Formula; Symmetry; Method; Remark; Result; experiment
CoPd; Cmcm; r²SCAN; -; ΔE_f 0.03 eV/atom; -
AlZn6Ca12; Im-3, cubic; r²SCAN; -; "elastic stiffness constant C11 48.4 GPa; elastic stiffness constant C12 17.3 GPa; elastic stiffness constant C44 15.9 GPa"; -
IrRuCa2Ge2; Ibam, orthorhombic; r²SCAN; -; "R(450 nm) 37 %; R(550 nm) 45 %; R(633 nm) 51 %; R(650 nm) 51 %"; -
SnAg5; C2, monoclinic; r²SCAN; -; "elastic stiffness constant C44 24.1 GPa; elastic stiffness constant C55 25.3 GPa; elastic stiffness constant C66 14.1 GPa; elastic stiffness constant C15 0.9 GPa; elastic stiffness constant C25 -0.8 GPa; elastic stiffness constant C35 0.1 GPa"; -
VInTl2F6; P-1, triclinic; r²SCAN+U; -; "electric field gradient V_zz at Tl -3.79 ×10²¹ V/m²; η_Q(Tl) 0.46; electric field gradient V_zz at In -2.65 ×10²¹ V/m²; η_Q(In) 0.34; unsigned quadrupole coupling constant (QCC) of In 49.5 MHz; highest nuclear quadrupole resonance frequency of indium 8.16 MHz"; -
Y2CaSi2; P4/mbm, tetragonal; r²SCAN; -; "colour parameter L* 73; CIE 1976 a* coordinate 3; CIELAB b* (+ yellow, − blue) -1; metric chroma C*_ab 3"; -
CuRh6Ti5; Immm, orthorhombic; r²SCAN; -; "⟨V_Bader⟩(Ti) 9.2 Å^3; ⟨V_Bader⟩(Rh) 19.0 Å^3; ⟨V_Bader⟩(Cu) 12.6 Å^3"; -
Ba2Au3InSb4; P-4m2; r²SCAN+rVV10; -; D(E_F) 0.28 per eV per atom; -
Mn4WTa3; Pmmm, orthorhombic; r²SCAN; -; "⟨V_Bader⟩(Ta) 14.2 Å^3; ⟨V_Bader⟩(W) 16.4 Å^3; ⟨V_Bader⟩(Mn) 13.0 Å^3"; -
CuTeF6; Cc, monoclinic; r²SCAN+U; -; "E_above_hull 65 meV/atom; theoretical density 4.41 g/cm3; ΔE_f with SOC -2.034 eV/atom"; -
CoNaHP2O7; P1, triclinic; r²SCAN+U; -; "E_above_hull 0.0 meV/atom; theoretical density 3.31 g/cm3"; -
Re2Hf; P63/mmc, hexagonal; r²SCAN; metallic, and in good metals electrons carry most of the heat; "Pugh ratio (K/G) 3.40; longitudinal speed of sound 4.65 km/s; shear wave velocity 2.14 km/s; average sound speed v_avg 2.41 km/s; T_Debye 278 K; κ_ph,min 0.75 W/m·K"; Debye temperature 294 K (calorimetric, low-temperature specific heat)
Ru3YbB2; P6/mmm, hexagonal; r²SCAN; -; net magnetic moment μ 0.15 Bohr magnetons per atom; -
Mo2Mn3Fe; P63/mmc; r²SCAN; -; "first-neighbor distance r(Mn–Mn) 2.34 angstrom; Mn–Fe nearest-neighbor distance 2.41 angstrom; Mo–Mn nearest-neighbor distance 2.79 angstrom"; -
SnZrY; P4/nmm, tetragonal; r²SCAN; -; "log-log slope of magnetic moment versus volume 0.25; bulk modulus B 78.3 GPa"; -
PuYO4; P4/mmm, tetragonal; r²SCAN; -; "in-plane (ab) electron effective mass 1.6 m_e; conduction-band effective mass along c 2.5 m_e"; -
NiPd(BO3)2; R-3; r²SCAN+U; -; "DOS effective mass m_d* of the conduction band 13 m_e; N_c at 300 K 1.2e+21 per cm³; ΔE to next CB (same spin) 0.00 eV; hole effective mass 2.8 m_e; effective hole mass for density of states calculations 10 m_e; N_v at 300 K 7.9e+20 per cm³"; -
PdIr2Mg8; Immm, orthorhombic; r²SCAN; -; bulk modulus K 79 GPa; -
C12H10BrNO; P-1, triclinic; r²SCAN+rVV10; -; "elastic stiffness constant C11 12.3 GPa; elastic stiffness constant C12 8.6 GPa; elastic stiffness constant C13 9.7 GPa; elastic stiffness constant C22 29.5 GPa; elastic stiffness constant C23 11.1 GPa; elastic stiffness constant C33 20.6 GPa"; -
Ir3Ti3Ge2Si; P-62m, hexagonal; r²SCAN; -; D(E_F) 0.83 per eV per atom; -
GaNi2Er6; Immm, orthorhombic; r²SCAN; -; V/N 23.4 Å³ per atom; -
NdTmS3; P21/m; r²SCAN; -; "shear modulus 41.6 GPa; elastic modulus 107 GPa; Poisson's coefficient ν 0.29; theoretical density 5.99 g/cm3; bulk modulus B 83.2 GPa; universal anisotropy 0.16"; -
C16H24MgN2O8; P-1, triclinic; r²SCAN+rVV10; -; "average N Bader charge -1.32 e; average H Bader charge 0.15 e; average Mg Bader charge 1.77 e; average C Bader charge 0.47 e; average O Bader charge -1.27 e"; -
SrMgBiF; P4/nmm; r²SCAN+rVV10; -; "E_above_hull 14 meV/atom; cohesion energy 3.86 eV/atom; theoretical density 5.88 g/cm3; ΔE_f with SOC -2.045 eV/atom"; -